Simulation summary

Formula; Symmetry; Case; Method; Calculated band gap [eV]; measured
Zn3STe2; I-4m2; -; B3LYP; 2.19; -
SrCa2F6; P-3m1; -1.2% biaxial strain in the (0001) plane; DFT-PBE; 6.89; -
PtPdGeSi; P2_1/m; (100) in-plane biaxial strain of +1%, no out-of-plane cell relaxation; DFT-PBEsol; 0.00; -
W2As3; C2/m; +1.6% uniaxial strain along [100]; r2SCAN+rVV10; 0.00; unstrained W2As3 (C2/m): band gap = 0 eV (metallic, no gap)